First-principles data

When Sc₄Pd₂CuIn (space group R-3m) is calculated with r²SCAN, the interband ε2 (3 eV) is 7.8 and the interband ε2 (5 eV) is 11.
We ran r²SCAN on Sn₂O(CO₃) (space group P2₁2₁2₁) and found that its distance to the next valence band is 0.00 eV.
We ran r²SCAN on Al₂CrS₄ (space group Imma) and found that its plasma frequency is 0.68 eV, its rms Fermi velocity is 2.20 ×10⁵ m/s, its resistivity times mean free path is 274 ×10⁻¹⁶ Ω m², its lowest plasma frequency is 0.53 eV, its highest plasma frequency is 0.82 eV and its resistivity times mean free path along best axis is 202 ×10⁻¹⁶ Ω m².
We ran r²SCAN on Mg₂Rh₅B₂P (space group P4/mbm) (remark: metallic, and in good metals electrons carry most of the heat) and found that its bulk over shear modulus is 2.80, its longitudinal sound speed is 6.14 km/s, its transverse sound speed is 3.02 km/s, its mean sound speed is 3.39 km/s, its Debye temperature is 437 K and its minimum lattice thermal conductivity is 1.3 W/(m K).
When KLi₃TiO₄ (space group P-1) is calculated with r²SCAN shifted to the HSE06 gap, the refractive index at long wavelengths is 1.75, the electronic permittivity is 3.06, the refractive index at 589 nm is 1.77, the birefringence at long wavelengths is 0.009, the birefringence at 589 nm is 0.009 and the Abbe number is 41.
In the lab, CuAlCl4 (P-42c) shows an optical gap of 4.39 eV (powder, diffuse reflectance). When β-cuprous aluminum tetrachloride is calculated with HSE, the computed band gap is 4.61 eV.
We ran r²SCAN+rVV10 on Rb₄PtO₂ (space group R-3m) and found that its nearest neighbours (Pt–O) is 2.07 Å and its nearest neighbours (Rb–O) is 2.66 Å.
We ran r²SCAN on La₄Ru₂Ag (space group P1) and found that its electrons per atom (filled shells, La 5d) is 2.1, its band centre from the Fermi level (filled shells, La 5d) is -1.80 eV, its electrons per atom (filled shells, La 4f) is 0.2, its band centre from the Fermi level (filled shells, La 4f) is -1.68 eV, its electrons per atom (filled shells, Ru 4d) is 7.4 and its band centre from the Fermi level (filled shells, Ru 4d) is -2.00 eV.
When Rh3PtIn4 (space group I4/mmm) is calculated with r²SCAN, the interband ε2 (0.5 eV) is 38, the interband ε2 (0.75 eV) is 17, the interband ε2 (1 eV) is 14, the interband ε2 (1.25 eV) is 13, the interband ε2 (1.5 eV) is 12 and the interband ε2 (2 eV) is 12.
We ran r²SCAN + spin-orbit coupling on baryte (barium sulfate) and found that its r2SCAN gap with the coupling is 7.02 eV.
When C₅H₇N₃OS (space group P-1) is calculated with r²SCAN+rVV10 shifted to the HSE06 gap, the refractive index at 589 nm (at 42° from a) is 1.58, the refractive index at 589 nm (at 16° from b) is 1.77 and the refractive index at 589 nm (at 22° from c) is 2.07.
When C2H3K2O5P (space group P21/c) is calculated with r²SCAN+rVV10, the nearest neighbours (H–O) is 1.03 Å, the nearest neighbours (H–C) is 1.09 Å, the nearest neighbours (C–O) is 1.25 Å, the nearest neighbours (P–O) is 1.50 Å and the nearest neighbours (K–O) is 2.65 Å.